Task: estimate the DFT (r2SCAN) result for K₆O₂S in P3̄1m.
Answer: average volume per atom 30.7 A^3/atom

Q: What does r²SCAN+D3(BJ) give for PdRbKH₂ in Cmcm?
A: The average volume per atom is 21.4 A^3/atom.

Q: What does hybrid DFT (HSE06) give for MoVZr₂ in R3̄m?
A: The average volume per atom is 18.8 A^3/atom.

Task: estimate the hybrid DFT (HSE06) result for TaBiO5 in P4/n.
Answer: average volume per atom 14.0 A^3/atom

Q: What does mBEEF give for HfGe₅N₈ in F4̄3m?
A: The average volume per atom is 10.5 A^3/atom.

Task: estimate the optB88-vdW result for AlZnY₂ in P4/mmm.
Answer: average volume per atom 23.0 A^3/atom

Q: What does DFT (LDA) give for HfTaNb in Imma?
A: The average volume per atom is 18.8 A^3/atom.

Q: What does rVV10 give for TeSe₂ in C2 (+0.8% uniaxial strain parallel to [010]) (remark: doubtful: it relaxed to a cell whose proportions differ from the given one's by over 8%)?
A: The average volume per atom is 29.4 A^3/atom.

Q: What does mBEEF give for InCu₂Pt in I4̄m2?
A: The average volume per atom is 14.4 A^3/atom.

Q: What does PET-OMAD-S (machine-learned potential) give for SnPd₂Ag in P4/mmm?
A: The average volume per atom is 16.3 A^3/atom.

Task: estimate the DFT (r2SCAN) result for V₂CdTe₄ in C2/m.
Answer: average volume per atom 26.7 A^3/atom

Q: What does DFT (r2SCAN) give for InBiSe₂ in R3̄m?
A: The average volume per atom is 28.7 A^3/atom.

Measurements on Fe3N (P6322) find a volume of 10.58 Å³/atom (diffraction).
Q: What does PET-OMat-S (machine-learned potential) give for Fe3N in P6322?
A: The average volume per atom is 10.1 A^3/atom.

Q: What does MACE-MPA-0 (machine-learned potential) give for SrAs₂ in P2₁/m?
A: The average volume per atom is 26.0 A^3/atom.

Q: What does DFT (PBEsol) give for SnSi2Ge in Imm2?
A: The average volume per atom is 23.8 A^3/atom.

Q: What does DFT (PBEsol) give for SbGaF₆ in R3̄?
A: The average volume per atom is 15.0 A^3/atom.

Q: What does vdW-DF-cx give for MoV in Cmmm?
A: The average volume per atom is 14.3 A^3/atom.

Q: What does HISS give for CoIrMoW in Pmmm ((001) biaxial strain, ε = +2.4%)?
A: The average volume per atom is 14.0 A^3/atom.

Q: What does DFT (PBEsol) give for AlInSc₂N₄ in P3m1?
A: The average volume per atom is 13.4 A^3/atom.

In experiments on GaCuS2 (I-42d), the volume is 18.72 Å³/atom (diffraction).
Task: estimate the mBEEF result for CuAu-type GaCuS₂.
Answer: average volume per atom 18.6 A^3/atom

Q: What does hybrid DFT (HSE06) give for AlCaAsO in P6₃mc?
A: The average volume per atom is 18.7 A^3/atom.

Task: estimate the DFT (r2SCAN) result for BeCN₂ in I4̄2d.
Answer: average volume per atom 9.4 A^3/atom

Task: estimate the DFT (r2SCAN) result for Ge₂Si in Imm2 (-3% uniaxial strain parallel to [001]).
Answer: average volume per atom 21.5 A^3/atom

Task: estimate the SevenNet-l3i5 (machine-learned potential) result for Sr2YAlAg2Se6 in Cm.
Answer: average volume per atom 25.1 A^3/atom

Q: What does DFT (r2SCAN) give for Ba₃P₂O₂Se₆ in P3̄m1 ((0001) biaxial strain, ε = +0.75%)?
A: The average volume per atom is 28.5 A^3/atom.

Task: estimate the SevenNet-0 (machine-learned potential) result for GaAl₃S₄Te₂ in Cm.
Answer: average volume per atom 25.9 A^3/atom

Task: estimate the r²SCAN+D3(BJ)-ATM result for AlV₂ in Cmcm ((010) biaxial strain, ε = +2%).
Answer: average volume per atom 13.9 A^3/atom

As measured, SiO2 (P3221) has a volume of 12.55 Å³/atom (diffraction).
Task: estimate the DFT (r2SCAN) result for beta-cristobalite SiO₂ in I4̄2d.
Answer: average volume per atom 15.0 A^3/atom

Q: What does PET-MAD-S 1.6 (machine-learned potential) give for Sr₂GeO₄ in I4/mmm ((001) biaxial strain, ε = -1%)?
A: The average volume per atom is 12.8 A^3/atom.

Task: estimate the r²SCAN+D4 result for zinc-blende GaSb in F4̄3m ((110) biaxial strain, ε = -1.5%).
Answer: average volume per atom 27.8 A^3/atom

As measured, Ga2O3 (C2/m) has a volume of 10.44 Å³/atom (273 K, diffraction).
Task: estimate the DFT (r2SCAN) result for Ga₂O₃ in R3m.
Answer: average volume per atom 10.3 A^3/atom

Task: estimate the DFT (LDA) result for Bi₄SOSe₂Cl₄ in Cm (+4.5% uniaxial strain parallel to [001]).
Answer: average volume per atom 25.5 A^3/atom